{"compound": "lanthanum scandium oxide (LaScO₃)", "space_group": "P3m1", "measured": "LaScO3 (Pnma): band gap 6.0 eV (onset of optical conductivity)", "method": "r2SCAN", "computed direct band gap [eV]": 4.251}
{"compound": "calcium titanium tin oxide (Ca₂TiSnO₆)", "space_group": "P4/mmm", "method": "RPBE", "computed direct band gap [eV]": 3.082}
{"compound": "AsCaISr", "space_group": "Pmm2", "method": "PBE0", "computed direct band gap [eV]": 2.414}
{"compound": "strontium lead titanium oxide (SrPbTi₂O₆)", "space_group": "Pmm2", "method": "PBEsol", "computed direct band gap [eV]": 2.164}
{"compound": "cesium bismuth fluoride (CsBiF₄)", "space_group": "R-3m", "method": "GW (G₀W₀@PBE)", "computed direct band gap [eV]": 7.083}
{"compound": "orthorhombic F₂Sr", "method": "HSE06@PBE", "computed direct band gap [eV]": 9.086}
{"compound": "zinc-blende GaP", "measured": "smallest direct gap 2.78 eV (zincblende, 300 K)", "method": "GW (G₀W₀@LDA)", "computed direct band gap [eV]": 2.655}
{"compound": "rubidium mercury fluoride (RbHgF₃)", "space_group": "Pm-3m", "system": "+2% biaxial strain parallel to (001)", "method": "HSE06@PBE", "computed direct band gap [eV]": 4.747}
{"compound": "sodium gold sulfide (NaAu₃S₂)", "space_group": "C2/m", "system": "pressurized to 1.5 GPa", "method": "PBE", "computed direct band gap [eV]": 1.011}
{"compound": "ordered MoS₀.₂₅Se₁.₇₅", "space_group": "P3m1", "system": "-2.4% biaxial strain parallel to (0001)", "method": "HSE06@PBE", "computed direct band gap [eV]": 1.907}
{"compound": "cubic perovskite O₃SrTi", "measured": "smallest direct gap 3.85 eV (spectroscopic ellipsometry at room temperature)", "method": "HSE06", "computed direct band gap [eV]": 3.583}
{"compound": "potassium lithium tin nitride (KLiSnN₂)", "space_group": "P-4m2", "system": "+1% biaxial strain parallel to (100)", "method": "HSE06@PBE", "computed direct band gap [eV]": 1.618}
{"compound": "InP", "space_group": "Pa-3", "measured": "InP (F-43m): band gap 1.35 eV (300 K)", "method": "HSEsol", "computed direct band gap [eV]": 0.260}
{"compound": "HgCdSe2", "space_group": "P3m1", "system": "+1.5% shear strain between [1-100] and [0001]", "method": "PBE0", "computed direct band gap [eV]": 1.027}
{"compound": "ordered Sn₀.₇₅Ge₀.₂₅O", "space_group": "Cm", "method": "PBE", "computed direct band gap [eV]": 1.695}
{"compound": "rock-salt HLi", "system": "-3% (111) biaxial strain, out-of-plane dimension fixed", "method": "GW (G₀W₀@PBE)", "computed direct band gap [eV]": 4.771}